Computed values

- L10 iron platinum: HSE06, corrected for spin-orbit coupling formation energy -0.50 eV per atom; vs expt.: formation enthalpy = -45.9 kJ/mol (give or take 0.02)
- alpha-tungsten hexachloride: BLYP (remark: it relaxed far from the starting structure) formation energy -0.98 eV per atom; vs expt.: formation enthalpy = -602.5 kJ/mol (298 K)